{"compound": "orthorhombic Sc2LuN3", "space_group": "Immm, #71", "method": "GGA-PBE", "longest distance from N to its first shell of neighbours [Å]": 2.340}
{"compound": "cubic TiSnSr2O6", "space_group": "Fm-3m, #225", "system": "at 15 GPa", "method": "GLLB-SC", "calculated band gap [eV]": 6.02}
{"compound": "Zn4S3O", "space_group": "Cm", "method": "HSE06@PBE", "calculated smallest direct gap [eV]": 1.874}
{"compound": "cubic Fe", "space_group": "Im-3m, #229", "system": "started as bcc", "observed": "volume = 11.84 Å³/atom (diffraction)", "method": "RPBE", "volume [Å³ per atom]": 11.8}